Simulation summary

Q: What does DFT-PBEsol give for Mg2BaP2 (space group No. 164)?
A: The theoretical smallest direct gap is 1.680 eV.

Task: estimate the RPA@r2SCAN result for Sc2TiAlC (space group P4/mmm).
Answer: energy of formation -0.62 eV per atom

Q: What does MACE-MPA-0 (machine-learned potential) give for Ag5Hf (space group No. 123) (biaxially strained by +2% in the (001) plane, cell otherwise fixed) (remark: without LO-TO splitting)?
A: The top optical phonon is 131 cm⁻¹.

Task: estimate the PBEsol+U+D3(BJ)-ATM result for ZrZn6O8 (space group No. 225).
Answer: hole mass (harmonic mean over directions) 0.905 m_e, shear modulus (Hill average) 66.63 GPa, Young's modulus (Hill average) 175.1 GPa, elastic constant C11 225.0 GPa and elastic constant C12 122.9 GPa

Q: What does DFT-r2SCAN give for W2V3 (space group No. 166) (remark: without LO-TO splitting)?
A: The top optical phonon is 284 cm⁻¹.

Q: What does DFT-PBEsol give for Al2Co (space group No. 139) (with the lattice vectors of RuAl2)?
A: The density of states within about 0.2 eV of the Fermi level is 0.589 states/eV per atom and the mean Fermi velocity is 2.772 10⁵ m/s.

Task: estimate the DFT (LDA) result for NbKTe2 (space group No. 194) (remark: doubtful: it includes the strain energy of another functional's geometry).
Answer: energy of formation -0.69 eV per atom

Task: estimate the MS-PBEl result for CoPt (space group P4/nmm).
Answer: volume 12.9 Å³ per atom
In the lab, CoPt (P4/mmm) shows a volume of 13.34 Å³/atom (diffraction).

Task: estimate the DFT-r2SCAN result for Rb4HI3 (space group No. 221) (remark: doubtful: the cell and its end members may not have kept one structure).
Answer: energy of mixing from RbI and RbH in the Fm-3m structure 65.44 meV/atom

Q: What does DFT-PBEsol give for AlAs (space group No. 136)?
A: The volume is 24.1 Å³ per atom.
When AlAs (F-43m) is measured, the volume is 22.67 Å³/atom (diffraction).

Q: What does rSCAN give for Ag5Zn (space group No. 123) (remark: doubtful: it includes the strain energy of another functional's geometry)?
A: The energy of formation is -0.01 eV per atom.

Q: What does DFT-HSE06 give for Na2KH2F (space group No. 38)?
A: The hole mass (harmonic mean over directions) is 1.623 m_e.